Simulation summary

* alpha-MoO3 [Pnma, #62]: DFT-PBE calculated bandgap 1.73 eV [observed: band gap = 3.2 eV (orthorhombic alpha-MoO3)]
* ordered YSc0.5Al0.5N2 [P2/m, #10]: PW91 calculated bandgap 0.35 eV
* GaAl2Sb3 [Imm2, #44], (010) face, film thickness 19.6 Å: HSE06@PBE calculated bandgap 1.16 eV
* SiC3 [P-4m2, #115]: DFT-PBEsol calculated bandgap 1.12 eV
* alpha-Ga2O3 [R-3c], (0001) surface, 9.1 Å film: HSE06@PBE calculated bandgap 4.27 eV [observed: bulk Ga2O3 (α, corundum, R-3c): band gap = 5.1 eV]
* ordered Mg0.5Zn0.5TiO3 [R3, #146]: PW91 calculated bandgap 3.23 eV
* ordered CdS0.5Se0.25Te0.25 [Cm, #8]: DFT-PBEsol calculated bandgap 0.38 eV
* ordered Si0.25Ge0.75O2 [P3m1, #156]: HSE06@PBE calculated bandgap 4.76 eV
* Ag2HN [R3m]: DFT-PBE calculated bandgap 0.00 eV
* β-Sn3N4 [P63/m], (0001) surface, 8.6 Å film: DFT-PBE (remark: doubtful: the gap is so narrow that the bands may be crossed or inverted) calculated bandgap 0.05 eV [observed: bulk Sn3N4 (γ, spinel, Fd-3m): band gap = 1.55 eV]
* Ti2ZrCN2 [P3m1], (11-20) surface, 9.3 Å film: DFT-r2SCAN calculated bandgap 0.00 eV
* KO3Cl phase II [R3m]: DFT-PBEsol calculated bandgap 4.96 eV [observed: KO3Cl (P21/m): band gap = 8.0 eV (reflection and photoemission yield spectra)]
* GeSiO4 [P21]: DFT-PBEsol calculated bandgap 4.41 eV
* NbV [Cmmm, #65], (010) face, film thickness 18.6 Å: DFT-PBEsol calculated bandgap 0.00 eV
* Ni8GeSi3 [Pm]: revTPSS calculated bandgap 0.00 eV
* HfTa2Mo3C6 [Pm]: SCAN calculated bandgap 0.00 eV